SevenNet-0 (machine-learned potential) gives Mn<sub>2</sub>NbS<sub>4</sub> (C2/m, #12) (remark: without LO-TO splitting) a highest phonon wavenumber at q = 0 (without LO–TO splitting) of 355 cm^-1. GGA-PBEsol predicts that ordered Hf<sub>0.75</sub>Zr<sub>0.25</sub>O<sub>2</sub> (P-4m2, #115) (using the Hf<sub>3</sub>TiO<sub>8</sub> cell parameters) has a theoretical minimum direct band gap of 4.362 eV. MACE-MPA-0 (machine-learned potential) gives ordered Hf<sub>0.5</sub>Ti<sub>0.5</sub>TaSi<sub>2</sub> (Pmmm, #47) a cell volume per atom of 15.8 Å3/atom. GGA-PBEsol predicts that LaMn<sub>2</sub>Sn<sub>2</sub>N (Cmmm, #65) (using the LaMn<sub>2</sub>Ge<sub>2</sub>N cell parameters) has a net magnetic moment μ of 0.00 μB per atom. PET-OMAD-S (machine-learned potential) gives ordered Sr<sub>0.25</sub>Ca<sub>0.75</sub>Cu (P3m1, #156) a lowest q = 0 optical phonon frequency ν<sub>opt</sub> (minus sign if imaginary) of 23.56 cm^-1. HSE gives Ge<sub>2</sub>HgS<sub>2</sub>Te (P-3m1, #164) (remark: doubtful) a theoretical minimum direct band gap of 1.181 eV. Measurements on C3H20Cl2N2O5Pt (P-1) find a volume of 9.32 Å³/atom (150 K, diffraction). rVV10 predicts that C<sub>3</sub>H<sub>20</sub>Cl<sub>2</sub>N<sub>2</sub>O<sub>5</sub>Pt (P-1, #2) has a cell volume per atom of 9.0 Å3/atom. PBEsol+D3(BJ) predicts that Zn<sub>2</sub>Sn<sub>2</sub>SiO<sub>8</sub> (C2/m, #12) has a theoretical band gap of 1.45 eV. SOGGA gives Rh<sub>4</sub>CuZnGa<sub>2</sub> (I4mm, #107) (remark: doubtful: it includes the strain energy of another functional's geometry) an energy relative to the P4/mmm ordering with 100% unlike pairs of 15.77 meV/atom. MACE-MPA-0 (machine-learned potential) gives ordered Mg<sub>0.4</sub>Cd<sub>0.4</sub>Zn<sub>0.2</sub>Te (R3m, #160) (remark: without LO-TO splitting) a highest phonon wavenumber at q = 0 (without LO–TO splitting) of 174 cm^-1. PET-OMat-S (machine-learned potential) gives Al<sub>5</sub>NAs<sub>2</sub>P<sub>2</sub> (R3m, #160) (remark: without LO-TO splitting) a highest phonon wavenumber at q = 0 (without LO–TO splitting) of 678 cm^-1. rev-vdW-DF2 gives NbWMoSe<sub>6</sub> (P3m1, #156) a DOS near E<sub>F</sub> (about ±0.2 eV) of 0.331 states/eV per atom. r²SCAN+D3(BJ) predicts that La<sub>2</sub>CAt<sub>2</sub> (P-3m1, #164) has a cell volume per atom of 32.9 Å3/atom. Experiment gives NiTiO3 (R-3) a volume of 10.11 Å³/atom (diffraction). r²SCAN gives ilmenite nickel titanate a cell volume per atom of 10.0 Å3/atom. LDA predicts that Cr<sub>3</sub>Al<sub>4</sub> (I4/mmm, #139) has a DOS near E<sub>F</sub> (about ±0.2 eV) of 0.551 states/eV per atom, a spin polarisation near the Fermi level of -10.16 % and a largest atomic spin magnetic moment of 1.589 μB. GGA-PBEsol gives Nb<sub>3</sub>Mo<sub>2</sub>Ru (Cmmm, #65) ((001)-plane biaxial strain: +0.75%) a cell volume per atom of 16.1 Å3/atom. As measured, unstrained Si (Fd-3m) has a smallest direct gap of 3.37 eV (0 K, at Gamma point). LDA gives lonsdaleite silicon ([11-20]–[0001] shear strain: +0.75%) a theoretical minimum direct band gap of 0.923 eV. PET-OMAD-S (machine-learned potential) predicts that Hf<sub>3</sub>Si<sub>3</sub>N<sub>8</sub> (R3, #146) (+4.5% (0001) biaxial strain, out-of-plane dimension fixed) has a strain energy of 43.59 meV/atom and a mean biaxial stress (tension positive) of 12.25 GPa. MACE-MPA-0 (machine-learned potential) gives LaGaN<sub>2</sub> (P3<sub>1</sub>21, #152) a ΔE<sub>f</sub> of -0.93 eV per atom. MS0 predicts that Pd3NiCu2 (P4/mmm) has a net magnetic moment μ of 0.27 μB per atom. LDA gives Ca<sub>3</sub>SiO (Imma, #74) (-2% uniaxial strain parallel to [100]) a strain energy of 3.528 meV/atom and a uniaxial stress (tension positive) of -2.927 GPa. r²SCAN gives La<sub>2</sub>Ru<sub>2</sub>CPb<sub>2</sub> (C2/m, #12) (P = 2 GPa) a DOS near E<sub>F</sub> (about ±0.2 eV) of 0.515 states/eV per atom. PET-OMat-S (machine-learned potential) gives Bi<sub>2</sub>AsTe (R-3m, #166) a Hill shear modulus of 12.40 GPa, an E<sub>Hill</sub> of 34.58 GPa, a C<sub>11</sub> of 79.28 GPa, a C<sub>12</sub> of 56.87 GPa, a C<sub>13</sub> of 46.04 GPa and a C<sub>33</sub> of 54.13 GPa. SCAN gives CuAsN2 (C2) a DOS near E<sub>F</sub> (about ±0.4 eV) of 0.419 states/eV per atom.